Calculated properties

Task: estimate the PBE result for the (101) surface of CuAl2-type CrSb2 (space group I4/mcm) (6.5 Å film).
Answer: density of states within about 0.2 eV of the Fermi level 0.763 states/eV per atom, spin polarisation near the Fermi level 23.29 % and largest spin moment on one atom 3.051 μB

Q: What does r2SCAN give for a neutral silicon vacancy (next to 2 Mo, 5 Si and 3 W) in orthorhombic ordered W0.5Mo0.5Si2 (space group Cmmm, no. 65) (36-atom cell)?
A: The density of states within about 0.4 eV of the Fermi level is 0.317 states/eV per atom.

In the lab, undoped Bi2 Ge1 Te4 (alloy, R-3m) shows a band gap of 0.18 eV (10 K, photon-energy-dependent ARPES).
Q: What does PBE0 give for a neutral tellurium vacancy (next to 3 Bi and 3 Ge) in rhombohedral Bi2 Ge1 Te4 (space group R3m, no. 160) (28-atom cell)?
A: The theoretical widest gap near the Fermi level is 1.000 eV and the theoretical gap between filled and empty levels is 1.000 eV.

Task: estimate the HSEsol result for the (010) surface of Li2ScBiS4 (space group C2/m) (9.5 Å film).
Answer: theoretical smallest direct gap 2.048 eV

Task: estimate the r2SCAN result for a substitutional phosphorus impurity at the carbon site in Zr2CS MAX phase (1 in 8).
Answer: density of states within about 0.4 eV of the Fermi level 0.250 states/eV per atom

When Mg0.5Zn0.5O (alloy, P63mc) is measured, the band gap is 4.5 eV (film).
Q: What does HSE06@PBE give for neutral magnesium on the zinc site in trigonal ordered Mg0.5Zn0.5O (space group P3m1, no. 156) (36-atom cell)?
A: The theoretical widest gap near the Fermi level is 3.639 eV and the theoretical gap between filled and empty levels is 3.639 eV.

Q: What does PBEsol give for rhombohedral Mg6 O7 Zn1 (space group R-3m, no. 166)?
A: The lattice constant a is 2.985 Å and the lattice constant c is 51.11 Å.

As measured, CdSe (P63mc) has a volume of 28.05 Å³/atom (diffraction).
Task: estimate the r2SCAN result for zinc-blende CdSe.
Answer: volume 29 Å³ per atom

Task: estimate the r2SCAN result for a substitutional selenium impurity at the phosphorus site in cubic B4 N1 P3 (space group P-43m, no. 215) (1 in 12).
Answer: theoretical widest gap near the Fermi level 0.886 eV and theoretical gap between filled and empty levels 0.000 eV

Task: estimate the HSE06 result for a two-dimensional structure of Ge2 Mg1 O4 Sn1 (remark: doubtful).
Answer: ionization potential 5.8 eV

Task: estimate the PBEsol result for Co3PdAg5Sn3 (space group P3m1).
Answer: volume 16 Å³ per atom

Experiment gives CuAl0.5Ga0.5O2 (alloy, R-3m) a band gap of 2.84 eV (optical absorption).
Q: What does PBEsol give for Cu2GaAlO4 (space group P-3m1)?
A: The theoretical widest gap near the Fermi level is 1.365 eV and the theoretical gap between filled and empty levels is 1.365 eV.

Q: What does PBEsol give for the (110) surface plane of B2 IrAl (8.5 Å film)?
A: The work function is 5.2 eV.

Task: estimate the r2SCAN result for the (100) surface of ZrPtSi2 (space group Pmn21) (8.1 Å film).
Answer: density of states within about 0.2 eV of the Fermi level 0.345 states/eV per atom

Q: What does PBE0@PBE give for the (010) surface plane of monoclinic Al1 As3 Ga1 In2 P1 (space group Cm, no. 8) (4.1 Å film)?
A: The electron affinity is 3.1 eV.

Q: What does LDA give for monoclinic S7 Sb8 Se1 Te4 (space group Pm, no. 6)?
A: The mean electron effective mass is 0.24 electron masses.

Task: estimate the PBEsol result for the (0001) surface plane of 4H-Ge (space group P6_3/mmc, no. 194) (13.1 Å film, hydrogen-capped).
Answer: ionization potential 4.3 eV

Task: estimate the optB86b-vdW result for a two-dimensional structure of monoclinic Pt1 S2 Se2 Sn1 (space group P2/m, no. 10) (1 layer).
Answer: electron affinity 4.9 eV

Task: estimate the AM05 result for tetragonal ordered Cd0.5Hg0.5Te (space group P-4m2, no. 115) (remark: doubtful).
Answer: shear modulus (Hill average) 10.35 GPa, Young's modulus (Hill average) 28.50 GPa, Poisson's ratio (Hill average) 0.377, longitudinal speed of sound in a polycrystal 2.786 km/s, transverse speed of sound in a polycrystal 1.237 km/s and elastic Debye temperature 127.2 K

Task: estimate the SevenNet-0 (machine-learned potential) result for neutral hydrogen in an interstitial position in face-centered cubic Pt (27-atom cell, from the pure elements).
Answer: formation energy 0.6 eV

Q: What does PBEsol give for trigonal ordered Ga0.5Al0.5N (space group P3m1, no. 156)?
A: The lattice constant a is 3.148 Å, the lattice constant c is 5.100 Å, the density is 4.731 g/cm³, the mean distance to the nearest neighbour is 1.910 Å and the shortest distance between two atoms is 1.899 Å.

Q: What does LDA give for the (010) surface plane of monoclinic P1 Pd1 Te1 (space group Cm, no. 8) (5.4 Å film)?
A: The theoretical band gap is 0.0 eV.

In experiments on Al0.2Ga0.8Sb (alloy, F-43m), the band gap is 0.94 eV (300 K, cast ingot, p-type 8.6e17 to 2.8e18 cm-3, optical).
Task: estimate the PBE0 result for the (11-20) surface of Ga4AlSb5 (space group R3m) (8.7 Å film).
Answer: theoretical smallest direct gap 2.222 eV

Q: What does PBEsol give for monoclinic Pb12 S10 Se1 Te1 (space group C2/m, no. 12) (remark: doubtful: it includes the strain energy of another functional's geometry)?
A: The formation energy is -0.5 eV per atom.